First-principles data

Compound, Space group, System, Functional, Remark, V/N [Å^3/atom], experimental value
AuAlSnSe4, I-4, -, GGA-PBEsol, -, 25.8, -
Hf3Ti2Se7Te3, P3m1, -, SCAN+rVV10, -, 25.5, -
Mn3MoO6, R-3, -, r²SCAN, -, 11.6, -
Zr4Pt2NiPd, Pm, (001)-plane biaxial strain: +0.8%, PET-MAD-S 1.6 (machine-learned potential), -, 18.6, -
LiAgSr2Te2F2, P-4m2, -, GGA-PBEsol, -, 21.7, -
Ga2AlAs3, I-4m2, (001)-plane biaxial strain: -1.2%, PET-OMat-S (machine-learned potential), -, 23.4, -
Ca2LaInSi, I4mm, -, r²SCAN, -, 29.7, -
red lead, Pbam, uniaxial [100] strain of +1%, GGA-PBEsol, -, 16.7, "unstrained Pb3O4 (P42/mbc): volume = 18.20 Å³/atom (293 K, diffraction)"
yttrium tantalate, P-4m2, -, GGA-PBEsol, -, 11.2, YTaO4 (P2/c): volume = 12.22 Å³/atom (diffraction)
hexagonal vanadium disilicide, -, (11-20)-plane biaxial strain: -0.5%, r²SCAN, -, 12.4, unstrained VSi2 (P6422): volume = 12.82 Å³/atom (diffraction)
PdNiSi2, P21/m, 6 GPa, vdW-DF2, -, 14.3, -
titanium dioxide, P63/mmc, 2 GPa, PBEsol+U, -, 24.3, TiO2 (P42/mnm) at ambient pressure: volume = 10.39 Å³/atom (diffraction)
Sr2Bi2O2Se3, C2/m, 2 GPa, PET-OMAD-S (machine-learned potential), -, 22.9, "Sr2Bi2O2Se3 (P21/c) at ambient pressure: volume = 24.33 Å³/atom (295 K, diffraction)"
Au4CuBi4, I-42m, at 4 GPa, r²SCAN, -, 23.1, -
Pb4MgS2Se3, R-3m, -, PET-OMat-S (machine-learned potential), -, 27.0, -
C4H6Cl10Ge4, P-1, -, HSE06+D3, -, 20.7, -
VPd5Te, P4/mmm, -1.5% uniaxial strain along [001], GGA-PBEsol, -, 16.3, -
Pb7S5Se2, R-3m, 6 GPa, GGA-PBEsol, -, 24.3, -
Cd4HgTe2Se3, Cm, -, r²SCAN, -, 31.5, -
Hf3Ru4Sb, R-3m, -, SevenNet-0 (machine-learned potential), -, 17.0, -
PtAl4Pb, P4/mmm, -, DFT-LDA, -, 19.8, -
PtCu, Pm-3m, -, r²SCAN, -, 13.4, -
Mg4GaSn5, P4/mmm, uniaxial [110] strain of +1%, GGA-PBEsol, -, 23.1, -
WMoO6, P4/mmm, at 2.5 GPa, r²SCAN, -, 13.6, -
TiNbN2, P4/mmm, -0.8% biaxial strain in the (001) plane, PET-MAD-S 1.6 (machine-learned potential), -, 10.1, -
PbMn2F6, P-31m, spins alternating (11-20) planes, optB88-vdW, -, 15.6, -
half-Heusler LuNiSb, -, -, SevenNet-0 (machine-learned potential), -, 20.5, volume = 20.04 Å³/atom (diffraction)
cinnabar-type cadmium telluride, -, -, GGA-PBEsol, -, 30.4, CdTe (F-43m): volume = 34.01 Å³/atom (diffraction)
LaAu2CdGa2, P-3m1, uniaxial [0001] strain of +3%, r²SCAN, -, 21.4, -
Mn3Zn11, Immm, -3% biaxial strain in the (001) plane, r²SCAN, doubtful, 14.0, -
MnFePtNi, P4mm, 3 GPa, PET-OMat-S (machine-learned potential), not the ground state, 13.0, -
C3H5AuClN, P21/m, 2 GPa, MACE-MPA-0+D3(BJ) (machine-learned potential), -, 11.5, -